Heusler TaCo2Al (-2.25% [110] uniaxial strain) was studied in TPSS, where its magnetic moment per atom equals 0.50 μB/atom. In the lab, unstrained TaCo2Al (Fm-3m) shows a saturation moment per atom of 0.375 μB. Within MS-PBEl, Rh2O3(II)-type In2O3 (under biaxial strain of +4.5% in the (001) plane) is found to have a calculated band gap E_g of 0.76 eV. As measured, unstrained In2O3 (cubic, Ia-3) has a band gap of 2.8 eV (direct). InAl3P2As2 [R3m] (+2% biaxial (0001) strain at constant perpendicular cell length) was studied in PBEsol+D3(BJ), where its energy relative to the unstrained structure equals 10.11 meV atom⁻¹ and its average of the two in-plane principal stresses (tension taken as positive) equals 3.516 GPa. Within WC, Ca2SiO4 [C2/c] is found to have a calculated band gap E_g of 4.64 eV. BaAuBSe3 [C2/m] (under 6 GPa pressure) was studied in SG4, where its volume per atom equals 21.4 Å³ per atom. Within AFQMC, CsAsH [P-1] is found to have a cohesive energy of 2.413 eV atom⁻¹. Rb2LiAlF6 [Fm-3m] was studied in r²SCAN, where its volume per atom equals 13.2 Å³ per atom. Within TM, LaTaSbO [P4/nmm] is found to have a DOS near E_F (about ±0.2 eV) of 0.557 states/eV per atom.